Computed values

## monoclinic InGaO₃ in No. 12
PBE results
formation energy per atom: -1.6 eV/atom

## HgMg₂SeTe₂ in No. 156, -1.2% equibiaxial strain in (0001)
PBE+D3(BJ) results
remark: without LO-TO splitting
top zone-centre optical mode: 306 cm^-1

## Mg₂ZnHgSTe₃ in No. 25, +0.5% equibiaxial strain in (001)
LDA results
conduction-band effective mass: 0.10 m_e

## TiIrSi₂ in No. 11
PET-MAD-S 1.6 (machine-learned potential) results
cell volume per atom: 14 Å³/atom

## NbTi2Si6 in C222, -1.5% uniaxial strain along [010]
PET-OMAD-S (machine-learned potential) results
E_strain: 2.700 meV/atom
uniaxial normal stress (compression negative): -4.186 GPa

## CdMnS₂ in No. 156
PBE results
remark: not the ground state; doubtful: it includes the strain energy of another functional's geometry
energy per atom referenced to the Cm structure: 9.13 meV/atom

## AgAuS in Cmcm
PBE0@PBE results
calculated lowest direct band-gap energy E_dir: 1.866 eV

## TaWS₂Se₂ in No. 187, +3% equibiaxial strain in (0001)
optB88-vdW results
cell volume per atom: 22 Å³/atom

## silicon, two-dimensional crystal
PBEsol results
average in-plane Young's modulus Y_2D: 70.27 N/m

## rutile tin dioxide in No. 136, +3% equibiaxial strain in (001)
rigid-ion Morse (force field) results
min. optical phonon freq. at Γ (imag. as negative): 165.1 cm^-1

## Mn₂Ni₂Ir₂O₉ in No. 165
r2SCAN results
net magnetization: 0.7 μ_B/atom

## Cd2SeTe in P-4m2, +3% biaxial strain in the (001) plane
Stillinger-Weber (force field) results
cell volume per atom: 32 Å³/atom

## hexagonal manganese telluride, uniaxial strain ε = -0.5% along [1-100]
PBE results
cell volume per atom: 23 Å³/atom
measured: unstrained MnTe (P63/mmc): volume = 25.08 Å³/atom (diffraction)

## RbLaOSe in No. 25
MACE-MPA-0 (machine-learned potential) results
formation energy per atom: -2.1 eV/atom

## LaZn₅ in No. 191, -2.4% equibiaxial strain in (0001)
PBEsol results
remark: doubtful
E_strain: 11.14 meV/atom

## InS in P63mc
PBEsol results
energy per atom referenced to the Pnnm structure: 254.4 meV/atom

## MnMoB2 in I-4m2
MACE-MPA-0 (machine-learned potential) results
formation energy per atom: -0.5 eV/atom

## ordered Ga₀.₅Al₀.₅Sb in No. 115
PET-OMat-S (machine-learned potential) results
min. optical phonon freq. at Γ (imag. as negative): 63.32 cm^-1

## InGa₂As₃ in No. 6, Pm ordering, 44% unlike pairs
PET-MAD-S 1.6 (machine-learned potential) results
cell volume per atom: 25 Å³/atom

## GeSi₆C₇ in No. 160
PBEsol results
calculated band gap: 1.6 eV

## LiSbSe₂ in No. 141, +0.75% equibiaxial strain in (100)
r2SCAN results
calculated band gap: 0.0 eV

## alpha-scandium, pressurized to 1.5 GPa
PBE results
(V − V_0)/V_0: -2.612 %

## tetragonal silver gallium sulfide, +1% equibiaxial strain in (001)
PET-OMat-S (machine-learned potential) results
remark: without LO-TO splitting
top zone-centre optical mode: 334 cm^-1
measured: unstrained AgGaS2 (I-42d): highest zone-centre phonon = 368.3 cm⁻¹ (E(TO) mode)

## MgAl2SnO6 in R32, at 12 GPa
optB86b-vdW results
conduction-band effective mass: 0.36 m_e

## platinum monogermanide in No. 216
r2SCAN results
cell volume per atom: 22 Å³/atom
measured: PtGe (Pnma): volume = 16.08 Å³/atom (diffraction)

## TaWSi₂ in No. 166
PBEsol results
DOS near E_F (about ±0.2 eV): 0.736 states/eV per atom
Fermi-surface average of v_F: 4.621 10⁵ m/s

## Cs2RuCl6 in Fm-3m
BLYP results
cell volume per atom: 35 Å³/atom

## NbW2O8 in Cmmm
CHGNet 0.3.0 (machine-learned potential) results
cell volume per atom: 12 Å³/atom

## Sr₃ZrTiO₇ in No. 107
MACE-MPA-0 (machine-learned potential) results
remark: without LO-TO splitting
top zone-centre optical mode: 707 cm^-1

## cubic CaTiO3 in Pm-3m, at 1.5 GPa
r2SCAN results
calculated lowest direct band-gap energy E_dir: 2.831 eV
measured: CaTiO3 (orthorhombic perovskite, Pnma) at ambient pressure: smallest direct gap = 3.5 eV (Gamma-Gamma, approximate)

## PdAu in No. 166, uniaxial strain ε = -1.2% along [1-100]
rev-vdW-DF2 results
cell volume per atom: 16 Å³/atom

## Co₂AlNi in No. 187
EAM (force field) results
remark: doubtful: it relaxed to a cell whose proportions differ from the given one's by over 8%
elastic tensor component C44: 36.52 GPa
Poisson's ratio ν_H in the Hill approximation: 0.338
polycrystalline longitudinal sound velocity: 5.071 km/s
transverse sound velocity v_t of the polycrystalline aggregate: 2.510 km/s
Debye characteristic temperature from elastic data: 364.8 K